Simulation summary

## K2ZnO2 [Immm]
AM05 results
computed VBM–CBM gap: 0.7 eV

## TiWRu2 [P4/mmm], +1.5% biaxial strain in the (001) plane
PBEsol results
density of states within about 0.2 eV of the Fermi energy: 0.752 states/eV per atom
average v_F: 4.076 10⁵ m/s
elastic strain energy: 7.345 meV/atom
average in-plane stress (tensile positive): 6.060 GPa

## cristobalite-type BPO4
PBE+D3(BJ) results
computed VBM–CBM gap: 7.3 eV

## rhombohedral BiFeO3 [R3c]
LAK results
maximum site-projected spin moment: 4.030 μ_B
observed: ordered moment 4.11 μB (rhombohedrally distorted perovskite, single crystal, for Fe)

## Ag3Cl2Br [P-6m2], on the lattice of Na3Cl2Br
MACE-MPA-0 (machine-learned potential) results
remark: without LO-TO splitting
highest Γ-point phonon frequency: 183 1/cm

## La2YScO6 [Amm2], at 5 GPa
HSE06 results
computed smallest valence-to-conduction band gap at the same k-point: 5.211 eV

## KTlI2 [P-3m1]
LDA results
bulk modulus B_0: 19 GPa

## In2Ga3YN6 [P3m1]
HSE06@PBE results
computed VBM–CBM gap: 1.6 eV

## InGa3SeS3 [P3m1]
PET-OMAD-S+D3(BJ) (machine-learned potential) results
atomic volume: 22 A^3/atom

## In4Al3P3As4 [R3m], +1% biaxial strain in the (0001) plane
r2SCAN results
computed VBM–CBM gap: 1.0 eV

## K2PbBrF6 [Fm-3m]
LDA results
ΔE_f: -2.1 eV atom⁻¹

## PbGe9 [Imm2]
PBE results
ΔE_f: 0.1 eV atom⁻¹